orthorhombic Si3Ti2V (space group Amm2, No. 38), (100) plane strained biaxially by +1.6% by PET-OMat-S (machine-learned potential) -> lowest ω_opt(Γ) (< 0 if imaginary) 141.1 1/cm
trigonal AgLaLi2P2 (space group P-3m1, No. 164), -3% [0001] uniaxial strain by HSE -> volume 17.8 Å³/atom
trigonal AgIn2Sn2 (space group P-3m1, No. 164) by GGA-PBEsol -> K0 52 GPa
tetragonal LiRbS (space group P4/nmm, No. 129) by LDA -> me* 0.31 m_e
tetragonal Ge2Si (space group I4/mcm, No. 140) by GGA-PBEsol -> volume 17.4 Å³/atom
orthorhombic MoN2NbTi2 (space group Imm2, No. 44) by r2SCAN+D3(BJ)+SOC -> volume 12.4 Å³/atom
tetragonal MoNi2Si2 (space group P4/mbm, No. 127) by r²SCAN -> DOS near EF (about ±0.2 eV) 0.136 states/eV per atom
tetragonal CaCuSn (space group P4/nmm, No. 129) by r2SCAN+SOC -> enthalpy of formation -0.47 eV/atom
WRu2Si (space group P4/mmm) by PET-MAD-S 1.6 (machine-learned potential) -> K0 255 GPa
L12 Al3Ti, -0.5% [110] uniaxial strain by PET-OMAD-S (machine-learned potential) -> lowest ω_opt(Γ) (< 0 if imaginary) 250.4 1/cm
hexagonal LiO2V (space group P6_3/mmc, No. 194) by HSE -> calculated energy band gap 1.56 eV
orthorhombic CaO2S2Sr3 (space group Cmmm, No. 65) by MACE-MPA-0+D3(BJ) (machine-learned potential) -> volume 21.5 Å³/atom
La4Ag2O (space group I4/mmm) by GGA-PBEsol (remark: doubtful) -> basal-plane resistivity due to electron-phonon scattering at 300 K 53.45 micro-ohm cm, phonon contribution to the c-axis resistivity at 300 K 180.5 micro-ohm cm, dimensionless electron–phonon coupling λel-ph 0.509, electronic mean free path at T = 300 K 3.566 nm
tetragonal AgCuNiTa (space group I-4m2, No. 119), with the lattice vectors of TaRhNiCu by HSE -> DOS near EF (about ±0.2 eV) 0.296 states/eV per atom, degree of spin polarisation around EF 16.66 %, largest single-site spin moment (m_max) 0.504 μB
tetragonal IrV (space group I4_1/amd, No. 141) by LDA -> volume 13.2 Å³/atom [experiment: IrV (P4/mmm): volume 14.00 Å³/atom (diffraction)]
orthorhombic BrF2K3 (space group Immm, No. 71), +3% [100] uniaxial strain by SG4 -> static dielectric constant ε0 6.7
tetragonal AuTa (space group P4/mmm, No. 123) by GGA-PBEsol -> volume 17.0 Å³/atom
monoclinic AgCaLaTe3 (space group P2_1/m, No. 11) by TASK -> me* 0.47 m_e
tetragonal CaNi4P2Si (space group P4/mmm, No. 123) by PET-OMat-S (machine-learned potential) -> enthalpy of formation -0.69 eV/atom
orthorhombic CuLaSr (space group Cmcm, No. 63) by GGA-PBEsol -> lowest ω_opt(Γ) (< 0 if imaginary) 43.89 1/cm
orthorhombic Nb2P4TaW (space group Pmm2, No. 25) by PET-OMat-S (machine-learned potential) (remark: without LO-TO splitting) -> maximum zone-center phonon frequency (no LO-TO splitting) 401 1/cm
cubic F3TlV (space group Pm-3m, No. 221) by AM05 -> magnetic moment per atom 0.00 Bohr magnetons per atom
hexagonal AgF2Na (space group P6_3/mmc, No. 194) by HSE -> calculated energy band gap 3.48 eV
tetragonal V4W (space group I4/m, No. 87) by HSE -> volume 13.6 Å³/atom
cubic KO3Ta, shear strain of +3.6% between the [110] and [001] directions by HSE -> calculated energy band gap 3.44 eV [experiment: unstrained KO3Ta (perovskite, Pm-3m): band gap 3.5 eV]
monoclinic BiClHg3I2 (space group Pm, No. 6) by HSE -> calculated energy band gap 0.25 eV
Li2MgGeTe4 (space group I-4), +1% biaxial strain in the (001) plane by GLLB-SC -> calculated smallest direct gap 2.308 eV
triclinic F4MoN2 (space group P-1, No. 2), at a pressure of 4 GPa by r2SCAN+rVV10 -> volume 13.2 Å³/atom
tetragonal BSb (space group P4_2/mnm, No. 136) by HISS -> calculated smallest direct gap 1.557 eV
Ga2O3 (space group Ia-3) by BLYP -> calculated energy band gap 2.73 eV [experiment: Ga2O3 (β, monoclinic): band gap 4.8 eV (approximate)]
tetragonal F4MgRbTl (space group I4mm, No. 107) by GGA-PBEsol (remark: without LO-TO splitting) -> maximum zone-center phonon frequency (no LO-TO splitting) 430 1/cm
tetragonal IN3Rb2 (space group P4/mbm, No. 127) by r²SCAN -> volume 26.6 Å³/atom